formula & symmetry & case & theory & remark & calculated direct band gap [eV] & lab value \\
\hline
helvine (Be$_3$Mn$_4$Si$_3$O$_{12}$S) & - & - & r2SCAN0 & - & 5.87 & - \\
Ba2B6O9(OH)4 & P21 & - & r2SCAN+rVV10 & - & 6.07 & - \\
CsCl-type TlBr & Pm-3m & - & HSE & - & 2.68 & smallest direct gap 3.02 eV \\
Tl$_2$Te$_3$ & Cc & r2SCAN+rVV10 optimized structure & PBEsol-1/2 & - & 0.76 & Tl2Te3 (C2/c): band gap 0.7 eV \\
orthorhombic K$_2$SO$_4$ & - & - & r2SCAN+D3 & - & 6.44 & - \\
colquiriite LiCaAlF$_6$ & - & - & LAK & - & 8.63 & optical gap 10.7 eV (optical absorption edge) \\
α-As$_2$Te$_3$ & C2/m & - & PBE0 & - & 1.38 & band gap 1.0 eV (298 K) \\
monoclinic ZnWO$_4$ & - & structure relaxed at the r²SCAN level & G0W0@r2SCAN & - & 4.58 & - \\
scheelite-type NaIO$_4$ & I4$_1$/a & - & RPBE & - & 2.16 & - \\
half-Heusler HoNiSb & - & - & r2SCAN, corrected for spin-orbit coupling & 4f levels left out & 1.24 & - \\
monazite-type SrCrO$_4$ & - & structure relaxed at the r²SCAN level & HISS & - & 4.92 & - \\
RbSn$_2$Br$_5$ & I4/mcm & r2SCAN+rVV10 optimized structure & HLE17 & - & 3.19 & optical gap 3.08 eV (powder, 295 K, diffuse reflectance) \\